Cd$_3$SSe$_2$ [I$\bar{4}$m2] was studied in optB88-vdW, where its V/N equals 28.4 A^3/atom.

Within DFT (PBEsol), InGaTe3 [P63/mmc] is found to have a V/N of 31.4 A^3/atom.

Within DFT (PBE), BaZr$_3$O$_6$ [P4/mmm] is found to have a V/N of 14.4 A^3/atom.

As measured, unstrained SiO2 (Fd-3m) has a volume of 15.04 Å³/atom (diffraction). Within BKS (force field), β-cristobalite SiO$_2$ [Fd$\bar{3}$m] (+2% biaxial strain in the (110) plane) is found to have a V/N of 17.3 A^3/atom.

Ti$_2$STe$_3$ [P3m1] was studied in optB88-vdW, where its V/N equals 26.5 A^3/atom.

In the lab, unstrained NaMnPO4 (Pnma) shows a volume of 11.46 Å³/atom (diffraction). maricite NaMnPO$_4$ [Pnma] (-0.5% biaxial strain in the (100) plane) was studied in CHGNet 0.3.0 (machine-learned potential) (remark: not the ground state), where its V/N equals 12.3 A^3/atom.

PtFeNi$_2$ [Pmmm] was studied in MACE-MPA-0 (machine-learned potential) (remark: not the ground state), where its V/N equals 12.6 A^3/atom.

MgCdZn$_8$O$_{10}$ [P3m1] (-1% uniaxial strain along [1-100]) was studied in DFT (PBEsol), where its V/N equals 12.2 A^3/atom.

When unstrained NiS (P63/mmc) is measured, the volume is 13.60 Å³/atom (diffraction). α-NiS [P63/mmc] (+1% uniaxial strain along [1-100]) was studied in DFT-LDA, where its V/N equals 12.5 A^3/atom.

When HfN (Fm-3m) is measured, the volume is 11.53 Å³/atom (diffraction). rock-salt HfN [Fm-3m] was studied in DFT (PBEsol), where its V/N equals 11.4 A^3/atom.

Within DFT-LDA, AgBiO$_2$ [R$\bar{3}$m] is found to have a V/N of 17.7 A^3/atom.

Within DFT (PBEsol), Pb$_3$HgSnS$_5$ [I4mm] (at 2 GPa) is found to have a V/N of 23.6 A^3/atom.

Pb2Zn5STe6 [R3m] was studied in SevenNet-0+D3(BJ) (machine-learned potential), where its V/N equals 30.8 A^3/atom.

Within DFT (PBEsol), Sc2V2CoCu [P4/mmm] is found to have a V/N of 14.8 A^3/atom.

Within rev-vdW-DF2, MoVTe$_4$ [P$\bar{6}$m2] is found to have a V/N of 25.2 A^3/atom.

Experiment gives LaAlO3 (Pm-3m) a volume of 11.11 Å³/atom (diffraction). cubic perovskite LaAlO$_3$ was studied in DFT-LDA, where its V/N equals 10.5 A^3/atom.

Within SevenNet-0 (machine-learned potential), La$_2$PtPdBi$_2$ [R3m] is found to have a V/N of 28.3 A^3/atom.

Within rev-vdW-DF2, WNbSe$_3$Te [P3m1] is found to have a V/N of 22.3 A^3/atom.

Experimentally, Cu2O (Pn-3m) has a volume of 12.96 Å³/atom (diffraction). Cu2O [Pn-3m] was studied in MACE-MPA-0 (machine-learned potential), where its V/N equals 13.2 A^3/atom.

In3Ag5Se4 [Cm] was studied in DFT (PBEsol), where its V/N equals 22.8 A^3/atom.

Within DFT (PBE), Heusler FeCo$_2$Ge is found to have a V/N of 11.9 A^3/atom.

Within DFT (PBEsol), B1 BeSe is found to have a V/N of 14.5 A^3/atom.

Ga$_6$PNAs$_4$ [Pmm2] was studied in GFN1-xTB (tight binding), where its V/N equals 21.6 A^3/atom.

In the lab, unstrained Cu2FeSnS4 (P-42m) shows a volume of 19.84 Å³/atom (diffraction). Within MACE-MPA-0 (machine-learned potential), Cu$_2$FeSnS$_4$ [Fmm2] (+1.5% uniaxial strain along [100]) is found to have a V/N of 20.2 A^3/atom.